As measured, unstrained Rh (Fm-3m) has a volume of 13.75 Å³/atom (diffraction).
Task: estimate the MEAM (force field) result for hcp Rh (P63/mmc) (-0.5% uniaxial strain along [0001]).
Answer: volume 13.7 Å³/atom

Experiment gives unstrained BiSBr (Pnma) a volume of 26.00 Å³/atom (diffraction).
Task: estimate the PET-OMat-S+D3(BJ) (machine-learned potential) result for demicheleite-(Br) (BiSBr) (+3.6% uniaxial strain along [010]).
Answer: volume 27.0 Å³/atom

Task: estimate the r2SCAN result for ordered Hf0.75Ti0.25O2 (P2/m) (at 6 GPa).
Answer: volume 11.6 Å³/atom

Task: estimate the PBE+D3(BJ) result for NbMoS3Se (P3m1) (at 1.5 GPa).
Answer: volume 18.0 Å³/atom